the (111) AuCu3-type In3Y surface in Pm-3m (film thickness 7.9 Å) was studied in rVV10 (remark: doubtful), where its density of states within about 0.2 eV of the Fermi level equals 0.650 states/eV per atom.

The (001) surface of BaNi2As2 in C2/m (3.9 Å film) was studied in PET-OMat-S (machine-learned potential), where its surface energy equals 0.55 J/m².

the (11-20) Sn2CuPt surface in P-3m1 (film thickness 6.2 Å) was studied in PBEsol, where its density of states within about 0.2 eV of the Fermi level equals 0.475 states/eV per atom.

the (111) α-Sn surface in Fd-3m (hydrogen-terminated film, 3.8 Å thick) was studied in optB88-vdW, where its ionization potential equals 5.10 eV.

Within BLYP, the (100) ScLi surface in P4/nmm (film thickness 8.0 Å) is found to have a density of states within about 0.2 eV of the Fermi level of 1.157 states/eV per atom.

A neutral Mo-on-W antisite in Mo7W in Im-3m (32-atom cell, Mo-rich) was studied in rSCAN (remark: doubtful: it includes the strain energy of another functional's geometry), where its formation energy equals 0.06 eV.

Within LDA+U, the (100) surface of ZrTiO4 in Pmma (9.7 Å film) is found to have an electron affinity of 3.97 eV.

In experiments on ZrO2 (phase not stated), the electron affinity is 2.07 eV. the (010) monoclinic ZrO2 surface in P21/c (film thickness 7.9 Å) was studied in PBE, where its electron affinity equals 1.65 eV.

Experiment gives GeSe (orthorhombic (GeS-type, Pnma)) an ionisation energy of 5.47 eV (photoemission). Within LDA, a sheet of rhombohedral GeSe (2-layer) (remark: doubtful) is found to have an ionization potential of 4.12 eV.

A neutral Mo-on-Ge antisite defect (Mo_Ge) (next to 5 Ge and 5 Mo) in Mo2WGe6 in C2/m (27 atoms per supercell) was studied in PBEsol, where its density of states within about 0.4 eV of the Fermi level equals 0.348 states/eV per atom.

In substituting for Zn in KZnP in P63/mmc (under -1% of biaxial strain in the (0001) plane, 1 in 8) was studied in PBE (remark: doubtful: the moment doesn't fit the electron count, so bands are partly filled on this k-mesh), where its net spin moment of the cell equals 0.725 μB and its largest spin moment on one atom equals 0.060 μB.

Within PBEsol, a neutral B vacancy (V_B) (site 2 of 2) in NiFeB2 in I-4m2 (32-atom supercell, referenced to the pure elements) is found to have a formation energy of 0.96 eV.

the (10-10) delta′-NbN surface in P63/mmc (film thickness 12.8 Å) was studied in PBE, where its density of states within about 0.2 eV of the Fermi level equals 0.425 states/eV per atom.

When Si3N4 (phase not stated) is measured, the mean surface energy is 1.8 J/m² (powder, clean, not oxidised). Within PET-MAD-S 1.6 (machine-learned potential), the (0001) β-Si3N4 surface (film thickness 4.4 Å) is found to have a surface energy of 3.12 J/m².

CdI2-type HfS2 was studied in vdW-DF-cx, where its calculated smallest direct gap equals 1.742 eV.

The (001) surface of rutile MoO2 in P42/mnm (7.9 Å film) was studied in PBE (remark: doubtful: the cells may differ in a second way, such as a distortion that only some of them made, so their differences needn't come from the stated change), where its density of states within about 0.2 eV of the Fermi level equals 0.556 states/eV per atom and its largest spin moment on one atom equals 0.002 μB.

AlBAsSb in R3m was studied in PBE, where its volume equals 21.6 Å³ per atom.

Within PET-OMAD-S (machine-learned potential), a neutral Se-on-Mo antisite defect (Se_Mo) in MoTiSe2Te2 in P3m1 (24-atom supercell, referenced to the pure elements) (remark: doubtful: it includes the strain energy of another functional's geometry) is found to have a formation energy of 3.60 eV.

Within PBEsol, the (11-20) LuNaS2 surface in R-3m (film thickness 7.7 Å) is found to have an electron affinity of 2.62 eV.

FeKSe2 in C2/c was studied in PBE (remark: not the ground state), where its shortest distance between two atoms equals 2.332 Å.

In the lab, undoped SbSI (paraelectric orthorhombic Pnma) shows a band gap of 1.89 eV (single crystal, 300 K, optical absorption spectroscopy). Within r²SCAN+rVV10, Si incorporated on the Sb sublattice (Si_Sb) in paraelectric SbSI (1 out of 8) is found to have a calculated widest gap near the Fermi level of 1.161 eV and a calculated gap between filled and empty levels of 1.161 eV.

Within PET-MAD-S 1.6 (machine-learned potential), Cl substituting for Te in PtSTe in P3m1 (1 in 9) (remark: doubtful: it relaxed to a cell whose proportions differ from the given one's by over 8%) is found to have a substitution energy of 0.33 eV.

Experiment gives bulk Ru (phase not stated) a band gap of 0 eV (a metal, no gap). the (001) face-centered cubic Ru surface (film thickness 13.2 Å) was studied in LDA, where its calculated band gap equals 0.00 eV.

Within PBE, CoMnF4 in Cmm2 is found to have a lattice constant a of 6.848 Å, a lattice constant b of 6.851 Å and a lattice constant c of 3.285 Å.

ordered Sn0.25Si0.75 in P-3m1 was studied in PBEsol, where its calculated gap between filled and empty levels equals 0.000 eV.

Within r²SCAN0, F incorporated on the O sublattice (F_O) (next to 2 Hf) in ordered Hf0.5Zr0.5O2 in P-4m2 (dopant: F, 25%) is found to have a calculated widest gap near the Fermi level of 4.408 eV and a calculated gap between filled and empty levels of 0.000 eV.

A neutral Ti vacancy (V_Ti) (site 3 of 3) in TiSiC2 in P3m1 (36 atoms per supercell) was studied in PBEsol (remark: doubtful: the moment doesn't fit the electron count, so bands are partly filled on this k-mesh), where its net spin moment of the cell equals 1.286 μB and its largest spin moment on one atom equals 0.189 μB.

A neutral Ga vacancy (V_Ga) (site 1 of 3) in ordered Ga0.5Al0.5N in Cm (36 atoms per supercell) was studied in PBEsol, where its net spin moment of the cell equals 3 μB and its largest spin moment on one atom equals 0.436 μB.

Within HSEsol, the (010) marcasite-type RuSb2 surface (film thickness 16.7 Å) (remark: doubtful: the step to a band edge, which was taken from another method's bands, may not hold here) is found to have an ionization potential of 5.05 eV.

ordered Sn0.5Si0.125Ge0.375O2 in Immm was studied in PBEsol, where its volume equals 10.6 Å³ per atom.

the (001) B20 CoSi surface in P213 (film thickness 8.9 Å) was studied in PBE, where its mean distance to the nearest neighbour equals 2.310 Å, its distance between the film's outermost nuclei equals 7.343 Å and its shortest distance between two atoms equals 2.289 Å.

A neutral Na vacancy (V_Na) in cubic Laves phase NaAu2 (24 atoms per supercell) was studied in PBEsol, where its density of states within about 0.4 eV of the Fermi level equals 0.252 states/eV per atom.